| Formula | Space group | Functional | Theoretical band-gap energy [eV] | experiment |
|---|---|---|---|---|
| beta-sodium aluminate | - | HSE06 | 5.68 | - |
| orthorhombic SrLaO₂I | No. 63 | r2SCAN+rVV10 | 3.78 | - |
| Tl2SeCl6 | Fm-3m | DD-RSH-CAM with spin-orbit coupling | 3.76 | - |
| trigonal nickel oxyhydroxide (NiO(OH)) | No. 164 | r2SCAN+U | 0.00 | NiO(OH) (phase not stated): optical gap = 1.75 eV (approximate, n-type, charged electrode material, optical absorption) |
| tetragonal lutetium tantalate (LuTaO₄) | No. 109 | r2SCANh | 4.79 | - |
| rhombohedral V₃B₂C₂ | No. 166 | PBE | 0.00 | - |
| CuPt-ordered In₀.₅Ga₀.₅Sb | No. 160 | HSE06 | 0.16 | In0.5Ga0.5Sb (alloy, F-43m): band gap = 0.43 eV |
| URh3B2 | P6/mmm | r2SCAN | 0.00 | - |
| tetragonal BaAg₂SiTe₄ | No. 121 | HSEsol | 0.61 | - |
| monoclinic As₂Se₂S | No. 4 | HSE06+D3 | 1.44 | As2Se2S (amorphous): optical gap = 1.62 eV (298 K, glass; edge at 15% transmission, 0.178 cm thick (absorption about 8 cm-1), optical transmission) |
| orthorhombic rubidium tetrafluoroborate (RbBF₄) | No. 62 | r2SCAN+rVV10 | 9.03 | - |
| cubic CuHS | No. 198 | HSEsol | 3.12 | - |
| monoclinic Na₃AgCrO₅ | No. 11 | r2SCAN+U | 0.98 | - |
| LiBiO2 | Ibam | HSE06 | 3.30 | - |
| trigonal Li₂PaAs₂ | No. 164 | r2SCAN | 0.27 | - |
| tetragonal Bi₂CdS₄ | No. 122 | r2SCAN+rVV10 | 1.21 | - |
| triclinic NaAlSi₃O₈ | No. 1 | r2SCAN | 5.72 | - |
| orthorhombic rubidium tin bromide (RbSnBr₃) | No. 33 | an optimally tuned hybrid with spin-orbit coupling | 2.23 | - |
| monoclinic AuRu(CN)₃ | No. 12 | r2SCAN | 1.22 | - |
| Y3SBr7 | P3m1 | HSE06 | 4.29 | - |
| trigonal BaFeIO₆ | No. 149 | r2SCAN | 1.54 | - |
| hexagonal Mo₂MnBe₃ | No. 194 | r2SCAN | 0.00 | - |
| orthorhombic LuYAl₂O₆ | No. 31 | GW (G0W0@r2SCAN) | 8.70 | - |
| tetragonal Na₂LiBN₂ | No. 136 | HSE06 | 2.39 | - |
| CsRbPd | Pnma | r2SCAN | 1.10 | - |
| Nowotny–Juza lithium zinc phosphide | - | HSE06 | 1.91 | band gap = 2.04 eV (direct) |
| Tl3Y2Br9 | P-3m1 | HSE06 | 4.32 | - |
| rhombohedral Mg₂FeTcO₆ | No. 146 | r2SCAN+U | 0.00 | - |
| hexagonal La₃NiSb₅ | No. 193 | r2SCAN | 0.00 | - |
| Tl4PbTe3 | R-3m | HSE06 | 0.44 | Tl4PbTe3 (tetragonal, I4/mcm): band gap = 0.19 eV (single crystal, ellipsometry / UV-vis diffuse reflectance) |
| orthorhombic Rb₃AuSi₄ | No. 59 | r2SCAN+rVV10 | 0.97 | - |
| BaNb2O6 | Amm2 | HSE06 | 3.60 | BaNb2O6 (C2221): band gap = 3.84 eV (powder, diffuse reflectance) |